Calculated properties

Compound  Space group  Case  Method  Remark  Result  experiment
tetragonal N5Nb2TiZr2(110) slab  I4mm  film thickness 6.6 Å  HSE  doubtful: it includes the strain energy of another functional's geometry  surface energy 1.36 J m⁻²  -
orthorhombic AgAl(001) slab  Pmmn  film thickness 9.4 Å  GGA-PBEsol  doubtful  mean density of states in a window of roughly ±0.2 eV centred on E_F 0.427 states/eV per atom  -
cubic MgRu2Ta(110) slab  Fm-3m  film thickness 8.8 Å  r²SCAN  -  avg. NN distance r_NN 2.593 Å; height difference between the highest and lowest nuclei in the film 7.182 Å; separation of the closest pair of atoms 2.531 Å  -
tetragonal Au2Pd5V(100) slab  I4/mmm  film thickness 3.9 Å  GGA-PBEsol  -  calculated energy band gap 0.00 eV  -
gallium antimonide  -  Cu incorporated on the Ga sublattice, 1 in every 16 substituted  GGA-PBEsol  doubtful: it includes the strain energy of another functional's geometry  substitutional energy 1.01 eV  -
OsHBrCl5  Cm  -  HSE06+D3  -  magnetic moment per atom 0.38 μB/atom  -
Sn4S3SeTe4  Cm  neutral Sn vacancy (site 3 of 3), 48-atom cell  r²SCAN+SOC  -  mean density of states in a window of roughly ±0.4 eV centred on E_F 0.249 states/eV per atom  -
monoclinic In8S3Se2Te3  Cm  neutral vacant Te site (site 1 of 3), 48-atom simulation cell, with respect to the elemental phases  r²SCAN+SOC  doubtful: it includes the strain energy of another functional's geometry  formation enthalpy 0.48 eV  -
tetragonal As2MnNiSr(100) slab  I-4m2  film thickness 4.0 Å  GGA-PBEsol  -  avg. NN distance r_NN 2.455 Å; height difference between the highest and lowest nuclei in the film 4.943 Å; separation of the closest pair of atoms 2.266 Å  -
Y4IrTe3  Cmmm  -  HSEsol  -  mean density of states in a window of roughly ±0.4 eV centred on E_F 0.487 states/eV per atom  -
trigonal C3Cr2Ta4  P3m1  W incorporated on the Ta sublattice (site 4 of 4), 1 in every 16 substituted  r²SCAN  -  substitutional energy 0.78 eV  -
chalcopyrite copper aluminum disulfide  I-42d  Fe incorporated on the Al sublattice, 1 in every 8 substituted  DD-RSH-CAM  doubtful  calculated max. energy gap near E_F 2.741 eV  undoped CuAlS2 (chalcopyrite, I-42d): band gap = 3.6 eV
rock-salt cadmium oxide  -  Bi incorporated on the Cd sublattice, 1 in every 16 substituted  HSE  -  mean density of states in a window of roughly ±0.4 eV centred on E_F 0.044 states/eV per atom  -
Cd5ZnSe3Te3  P3m1  -  r²SCAN  -  cell length a 4.429 Å; lattice parameter c 21.82 Å  -
Zr2Ag3  I4/mmm  (110) surface, 4.7 Å film  HSE03  -  work function 3.87 eV  -
tetragonal BaNi2P4  -  -  HSE  -  cell volume per atom 17.3 Å^3/atom  -
monoclinic LaRh3  C2/m  -  r²SCAN  -  mean density of states in a window of roughly ±0.4 eV centred on E_F 0.925 states/eV per atom  -
tetrataenite (FeNi)  -  vanadium incorporated on the Fe sublattice, 1 in every 16 substituted  GGA-PBEsol  doubtful  mean density of states in a window of roughly ±0.4 eV centred on E_F 0.804 states/eV per atom; spin polarization near E_F -24.48 %; total magnetization of the cell 45.52 μB; highest spin magnetic moment among all atomic sites 2.619 μB  -
V2NiCu  P4/mmm  (110) surface, 5.3 Å film  GGA-PBEsol  -  calculated energy band gap 0.00 eV  -
trigonal Ir7Ru9  P3m1  Au incorporated on the Ru sublattice (site 8 of 9), with 3.7% gold  r²SCAN  -  cell length a 2.718 Å; lattice parameter c 34.74 Å; avg. dopant–NN distance (12 neighbors) 2.741 Å; relative change in mean atomic volume 0.551 %  -
MgZnSn6O8  -  sheet  GGA-PBEsol  doubtful  electron affinity 2.56 eV  -
Mg2LaCd3  Amm2  -  r²SCAN  -  mean interatomic distance between cadmium and its 14 nearest neighbouring atoms 3.418 Å  -
NiAs-type AlP  P63/mmc  Te substituting for P, 1 in 18  DFT-LDA  doubtful: it includes the strain energy of another functional's geometry  substitutional energy 0.46 eV  -
orthorhombic Au3Cu2(001) slab  Immm  film thickness 22.5 Å  r²SCAN  -  work function 4.99 eV  -
monoclinic Br2H2O2PbSr  Cm  -  MACE-MPA-0 (machine-learned potential)  -  bulk elastic modulus 24 GPa  -
rhombohedral S8TaZr3  R-3m  2D sheet, thickness of 3 layers  rVV10  -  work function 5.45 eV  -
trigonal GeTe2Y3  P-3m1  neutral H in an interstitial position, 24-atom simulation cell, with respect to the elemental phases  GGA-PBEsol  -  formation enthalpy 0.07 eV  -
Ga2Al3O8  C2/m  -  GGA-PBEsol  -  mean density of states in a window of roughly ±0.4 eV centred on E_F 0.384 states/eV per atom  -
monoclinic CdHgMg2SeTe3  Pm  -  HSE  -  cell volume per atom 32.7 Å^3/atom  -
cubic Fe3Ge  Pm-3m  -  r²SCAN+rVV10  -  mean density of states in a window of roughly ±0.4 eV centred on E_F 0.453 states/eV per atom; spin polarization near E_F -3.53 %; highest spin magnetic moment among all atomic sites 2.728 μB  ordered moment = 2.2 μB (for Fe, magnetization and Mossbauer spectroscopy)
tetragonal cadmium indate  I4_1/amd  Pd incorporated on the In sublattice, 1 in every 8 substituted  r²SCAN  doubtful  substitutional energy 3.95 eV  -
triclinic GeSc5Se5  P-1  neutral interstitial Sc, 33-atom host supercell  r²SCAN+rVV10  -  mean density of states in a window of roughly ±0.4 eV centred on E_F 0.350 states/eV per atom  -